Calculated properties

formula	space group	case	experiment	method	remark	result
EuGe2-type CaSi₂	P-3m1	-	-	PET-OMat-S (machine-learned potential)	-	lowest ω_opt(Γ) (< 0 if imaginary) 183.1 cm^-1
Ca2 F6 Sr1	P-3m1	(0001)-plane biaxial strain: -1.2%	-	PBEsol	-	a-axis lattice constant 3.874 angstrom; unit-cell parameter c 9.677 angstrom; D_calc 3.721 g/cm³; average nearest-neighbor distance ⟨d_NN⟩ 2.353 angstrom; shortest F–neighbor distance in the first coordination shell 2.326 angstrom; longest center-to-vertex distance in the F coordination polyhedron 2.750 angstrom
CsK4	C2/m	-	-	PBE	-	calculated electronic band gap 0.00 eV
N8 Si5 Zr1	R-3m	-	-	PET-OMat-S (machine-learned potential)	-	bulk modulus B_0 239 GPa
O2 Ti1	Pnma	-	O2 Ti1 (anatase, I41/amd): smallest direct gap = 3.5 eV	PBE	-	calculated direct gap E_g,dir 3.136 eV
CaBe2Ge2-type SrPd₂Sb₂	-	-	-	PBE	-	ΔH_f -0.76 eV per atom
C2 Ge1 Si2	R3m	external pressure of 1.5 GPa	-	rev-vdW-DF2	-	mean atomic volume 12.7 Å^3/atom
NiAs-type MnSe	P6₃/mmc	(0001)-plane biaxial strain: +1%	-	PET-OMat-S (machine-learned potential)	-	lowest ω_opt(Γ) (< 0 if imaginary) 124.7 cm^-1
wurtzite InP	-	+1.6% strain along the [1-100] axis, no transverse cell relaxation	InP (F-43m): highest zone-centre phonon = 304 cm⁻¹ (at room temperature, by Raman scattering, on a single crystal)	Vashishta (force field)	without LO-TO splitting	highest optical phonon frequency at Γ 350 cm^-1
Ca2 O4 Si1	P6₃mc	-	Ca2 O4 Si1 (phase not stated): formation enthalpy = -2307.5 kJ/mol (single crystal, 298 K)	MACE-MPA-0 (machine-learned potential)	-	ΔH_f -3.00 eV per atom
Nb1 P1	I4₁md	external pressure of 2 GPa	-	PET-OMAD-S+D3(BJ) (machine-learned potential)	-	lowest ω_opt(Γ) (< 0 if imaginary) 181.8 cm^-1
O4 Si1 Zr1	I-4m2	(001)-plane biaxial strain: -1.2%	-	SevenNet-l3i5 (machine-learned potential)	-	lowest ω_opt(Γ) (< 0 if imaginary) 100.2 cm^-1
S1 Te3 Zn4	P-43m	(001)-plane biaxial strain: -0.8%	-	PBEsol	-	D_calc 5.526 g/cm³; average nearest-neighbor distance ⟨d_NN⟩ 2.465 angstrom; shortest Te–neighbor distance in the first coordination shell 2.605 angstrom; longest center-to-vertex distance in the Te coordination polyhedron 2.607 angstrom; strain perpendicular to the (001) plane 0.893 %
Ni2 S1 Te1	R3m	(0001)-plane biaxial strain: -3.6%	-	LDA	-	density of states within about 0.2 eV of the Fermi energy 0.542 states/eV per atom; Fermi-surface average of v_F 5.541 10⁵ m/s; E(ε) − E(0) 24.90 meV/atom; mean in-plane stress (negative in compression) -6.397 GPa
Ga1 In1 N3 Y1	I4mm	-	-	mBJ	doubtful	directional harmonic mean hole mass ⟨1/m_h*⟩⁻¹ 0.694 m0
Ge1 O4 Sn1	I-4m2	+2.4% uniaxial strain parallel to [001]	-	PBE	-	a-axis lattice constant 3.889 angstrom; unit-cell parameter c 10.05 angstrom; D_calc 5.578 g/cm³; average nearest-neighbor distance ⟨d_NN⟩ 1.953 angstrom; shortest Ge–neighbor distance in the first coordination shell 1.905 angstrom; longest center-to-vertex distance in the Ge coordination polyhedron 1.982 angstrom